Simulation summary

## ZnCu in Pmma
DFT-PBEsol results
electron-phonon coupling strength λ: 0.261
electron mean free path λ (300 K): 20.99 nm

## B1 SiC
DFT (r2SCAN) results
volume: 8.2 Å3/atom
experiment: SiC (R3m): volume = 10.33 Å³/atom (diffraction)

## BAl$_2$AsSb$_2$ in I$\bar{4}$m2
DFT-PBEsol results
remark: without LO-TO splitting
highest optical phonon frequency at Γ: 520 1/cm

## ordered Sn$_{0.5}$Si$_{0.5}$O$_2$ in I$\bar{4}$, uniaxial strain ε = -3.6% along [001]
GLLB-SC results
calculated E$_g$ (direct): 6.738 eV

## YScGaN$_3$ in P3m1
DFT-PBEsol results
static dielectric constant κ: 50.7

## half-Heusler TiPtGe in F-43m
hybrid DFT (HSE06) results
calculated E$_g$ (direct): 2.630 eV

## ordered Mg$_{0.5}$Zn$_{0.5}$Te in P$\bar{4}$m2, (001) plane strained biaxially by +0.5%
MS2 results
hole effective mass m$_h$* harmonically averaged over directions: 0.327 m_e

## ordered Ge$_{0.5}$Si$_{0.5}$C in R3m, (0001) plane strained biaxially by +2%
DFT-PBEsol results
volume: 12.0 Å3/atom

## MoRu$_2$ in I4/mmm
DFT (r2SCAN) results
mean density of states in a window of roughly ±0.2 eV centred on E$_F$: 1.231 states/eV per atom
mean Fermi speed: 4.412 10⁵ m/s
intraband plasma frequency ω$_p$ (isotropic average): 7.755 eV
Drude plasma frequency for light polarized in the basal plane: 8.172 eV
ω$_p$ ∥ c: 6.843 eV
ρ$_{0λ}$ averaged over transport directions: 4.495 10⁻¹⁶ Ω m²

## zinc-blende HgSe
DFT (LDA) results
volume: 27.9 Å3/atom
experiment: volume = 27.98 Å³/atom (diffraction)

## B$_2$PSb in R3m, (0001) plane strained biaxially by +2%
MACE-MPA-0+D3(BJ) (machine-learned potential) results
ΔE vs. the undeformed cell: 7.664 meV/atom
average of the two in-plane principal stresses (tension taken as positive): 4.152 GPa

## ScInN2 in R3m, +1.6% biaxial strain in the (0001) plane
DFT-PBE results
ΔE vs. the undeformed cell: 5.971 meV/atom
average of the two in-plane principal stresses (tension taken as positive): 3.959 GPa

## CaMg$_2$N$_2$ in P$\bar{3}$m1
PET-OMAD-S (machine-learned potential) results
elastic stiffness c44: 95.75 GPa
polycrystalline Poisson's ratio ν (Hill average): 0.212
isotropic aggregate V$_P$: 8.460 km/s
v$_t$ (polycrystal): 5.115 km/s
elastic-constant Debye temperature T$_D$: 715.2 K

## hcp Y in P6$_3$/mmc, +1.5% (0001) biaxial strain, out-of-plane dimension fixed
DFT-PBEsol results
mean nearest-neighbour (NN) spacing: 3.504 angstrom
minimum first-shell coordination distance d$_{min}$ of Y: 3.504 angstrom
maximum first-shell Y–neighbour separation r$_{max}$: 3.652 angstrom

## Pt$_2$Si in I4/mmm, at a pressure of 7.5 GPa
PET-MAD-S 1.6 (machine-learned potential) results
remark: doubtful
volume: 14.9 Å3/atom
experiment: Pt2Si (I4/mmm) at ambient pressure: volume = 15.49 Å³/atom (diffraction)

## NiAs-type SnCu, at a pressure of 2 GPa
DFT-PBEsol results
volume: 17.9 Å3/atom
experiment: SnCu (P63/mmc) at ambient pressure: volume = 19.33 Å³/atom (diffraction)

## Ag$_2$Sn in R$\bar{3}$m
DFT (r2SCAN) results
remark: doubtful
mean Fermi speed: 11.63 10⁵ m/s

## ordered In$_{0.5}$Al$_{0.5}$P in P3m1, (0001) plane strained biaxially by +0.8%
GLLB-SC results
hole effective mass m$_h$* harmonically averaged over directions: 0.368 m_e

## NaNCO in R3m, (11$\bar{2}$0) plane strained biaxially by +2%
vdW-DF results
calculated E$_g$ (direct): 4.590 eV

## 3R-CaGe$_2$ in R$\bar{3}$m
DFT-PBEsol results
ρλ product along [001]: 40.53 10⁻¹⁶ Ω m²

## Pd$_2$CuIn in P3m1
DFT-PBEsol results
elastic stiffness c13: 110.3 GPa
elastic stiffness c33: 253.9 GPa
elastic stiffness c44: 51.39 GPa
intraband plasma frequency ω$_p$ (isotropic average): 5.511 eV
Drude plasma frequency for light polarized in the basal plane: 5.716 eV
ω$_p$ ∥ c: 5.074 eV

## rock-salt PbSe in Fm-3m
hybrid DFT (HSE06) results
calculated band gap: 0.73 eV
experiment: band gap = 0.27 eV (approximate)

## γ-AgI
DFT-PBEsol results
remark: without LO-TO splitting
highest optical phonon frequency at Γ: 107 1/cm
experiment: AgI (P63mc): highest zone-centre phonon = 112 cm⁻¹ (nanostructure, Raman scattering)

## A15 Mo$_3$Os
DFT-PBEsol results
mean density of states in a window of roughly ±0.2 eV centred on E$_F$: 1.012 states/eV per atom

## rock-salt RbF in Fm$\bar{3}$m, at a pressure of 1 GPa
rSCAN results
volume: 21.5 Å3/atom
experiment: RbF (Fm-3m) at ambient pressure: volume = 22.43 Å³/atom (diffraction)

## chalcopyrite LiGaTe2 in I-42d
PET-OMAD-S (machine-learned potential) results
volume: 29.3 Å3/atom

## SnSi3 in P-4m2
PET-OMAD-S (machine-learned potential) results
G$_H$: 35.34 GPa
modulus of elasticity (Hill average): 90.96 GPa
maximum zone-centre vibrational frequency of the computational cell: 452.4 1/cm
enthalpy of mixing ΔH$_{mix}$ with respect to pure Fd$\bar{3}$m tin and Fd$\bar{3}$m silicon: 110.4 meV/atom
polycrystalline Poisson's ratio ν (Hill average): 0.287
isotropic aggregate V$_P$: 5.707 km/s

## wurtzite ZnS in P6$_3$mc, +1.6% (0001) biaxial strain, out-of-plane dimension fixed
PET-OMat-S (machine-learned potential) results
ΔE vs. the undeformed cell: 5.424 meV/atom
average of the two in-plane principal stresses (tension taken as positive): 2.512 GPa

## Mg3ZnO4 in I4/mmm, +3.6% biaxial strain in the (001) plane, other dimensions held
SCAN results
calculated band gap: 2.93 eV

## cuprite (Cu$_2$O), (001) plane strained biaxially by -1.5%
WC results
electron effective mass: 0.95 m_e
experiment: unstrained Cu2O (cuprite, Pn-3m): electron mass = 1 m_e (single crystal, 1.2 K, magneto-absorption up to 32 T with exciton level fit)

## Co$_3$OsAl$_4$ in Im$\bar{3}$m
PET-OMAD-S (machine-learned potential) results
G$_H$: 123.6 GPa
modulus of elasticity (Hill average): 306.2 GPa
maximum zone-centre vibrational frequency of the computational cell: 424.4 1/cm
energy relative to the composition-weighted average of OsAl and CoAl in their Pm$\bar{3}$m forms: -3.020 meV/atom
polycrystalline Poisson's ratio ν (Hill average): 0.239
isotropic aggregate V$_P$: 6.593 km/s

## B2 RuAl in Pm-3m, at 3 GPa
DFT-PBEsol results
elastic stiffness c44: 144.1 GPa
polycrystalline Poisson's ratio ν (Hill average): 0.278
isotropic aggregate V$_P$: 6.957 km/s
v$_t$ (polycrystal): 3.859 km/s
elastic-constant Debye temperature T$_D$: 544.3 K
experiment: RuAl (Pm-3m) at ambient pressure: Poisson's ratio = 0.28 (polycrystal, experimental column of Table 8)